Calculated properties

Within HSE06@PBE, a two-dimensional crystal of Bi2S3 (bismuth(III) sulfide) is found to have a CBM depth below vacuum of 5.06 eV.
monoclinic Pd2Ni2SiGe3 (Pm) (+3.6% biaxial strain in the (001) plane, other dimensions held) was studied in PBEsol, where its calculated energy gap equals 0.00 eV.
cubic perovskite potassium nickel trifluoride (-3% biaxial strain in the (001) plane) was studied in vdW-DF-cx, where its magnetic moment per atom equals 0.00 μB per atom.
Within PET-OMat-S (machine-learned potential), orthorhombic InAl5P2As4 (Pmm2) is found to have a lowest q = 0 optical phonon frequency ν_opt (minus sign if imaginary) of 51.69 cm-1.
trigonal GeSi5C5Sn (P3m1) was studied in PBE, where its volume per atom equals 12.8 Å^3/atom.
monoclinic CoNiO2 (P2/m) was studied in LDA, where its largest atomic spin magnetic moment equals 2.353 Bohr magnetons.
hexagonal Zr5CuPb3 (P6_3/mcm) (+0.5% biaxial strain in the (10-10) plane) was studied in EAM (force field), where its strain energy equals -0.505 meV atom⁻¹ and its ⟨σ_∥⟩ (tension positive) equals -0.546 GPa.
hexagonal AuC6 (P6/mmm) (at 6 GPa) was studied in GFN1-xTB (tight binding) (remark: doubtful: it relaxed to a cell whose proportions differ from the given one's by over 8%), where its density of states within about 0.2 eV of the Fermi energy equals 0.287 states/eV per atom.
Within PBEsol, tetragonal ScNbGa2 (P4/mmm) is found to have a crystallographic density D_x of 6.849 g/cm3, a nearest-neighbor distance averaged over all atoms of 2.848 Å, a unit-cell parameter a of 2.884 Å, a c-axis length of 8.081 Å and a ⟨d_NN⟩ (Ga site, 12-fold coordination) of 2.875 Å.
Within PBEsol, Cd2SeS (P-4m2) (-0.75% biaxial strain in the (001) plane) (remark: without LO-TO splitting) is found to have a highest-frequency Γ mode without LO–TO splitting of 253 cm-1.
Within HSE06, a two-dimensional crystal of SnGeSb4Se8 (remark: doubtful: the step to a band edge, which was taken from another method's bands, may not hold here) is found to have a calculated energy gap of 0.40 eV.
Within PBE, B20 NiSi (P213) is found to have a volume per atom of 11.5 Å^3/atom. Experiment gives NiSi (Pnma) a volume of 12.09 Å³/atom (diffraction).